Hartree-Fock gives RuIn₃ in P4₂/mnm, tetragonal (-2.4% equibiaxial strain in (110)) a calculated direct gap E_g,dir of 5.103 eV.

HSE06 predicts that Ca3Mg2Cu2As4 in P-3m1 (on the lattice of Sr3Mg2Cu2As4) has a calculated direct gap E_g,dir of 0.871 eV.

HSE06 gives Li2SrPbAs2 in P-3m1 a calculated direct gap E_g,dir of 1.030 eV and a median of the optical transition energies of 2.883 eV.

HSE06 predicts that AgTlTe in P4/nmm has a calculated direct gap E_g,dir of 1.594 eV.

HSE06 predicts that Al8As7Sb in P-4m2 has a calculated direct gap E_g,dir of 1.738 eV.

DD-r²SCANH gives Ga3BP4 in R3m (+2% uniaxial strain along [0001], other dimensions held) a calculated direct gap E_g,dir of 1.605 eV.

HISS predicts that MgB₂GeN₄ in I4̄2m, tetragonal (under uniaxial strain of +2.4% in the [100] direction) has a calculated direct gap E_g,dir of 5.118 eV.

r²SCAN predicts that HfPtSi in F4̄3m, cubic has a calculated direct gap E_g,dir of 2.494 eV.

r²SCAN+D3(BJ) gives Sn3S5Te in P31m a calculated direct gap E_g,dir of 1.427 eV.

Experimentally, unstrained WO2Cl2 (Cc) has a band gap of 2.8 eV (UV-vis diffuse reflectance). rVV10 predicts that tungsten dioxydichloride in Pmc2₁, orthorhombic (-1% equibiaxial strain in (100)) has a calculated direct gap E_g,dir of 1.897 eV.

PBE0 gives CsAcSe₂ in P6₃/mmc, hexagonal a calculated direct gap E_g,dir of 4.178 eV.

DD-r²SCANH predicts that Ca₂SiGeO₆ in Fm3̄m, cubic (fixed Sr₂SiGeO₆ cell) has a calculated direct gap E_g,dir of 4.485 eV.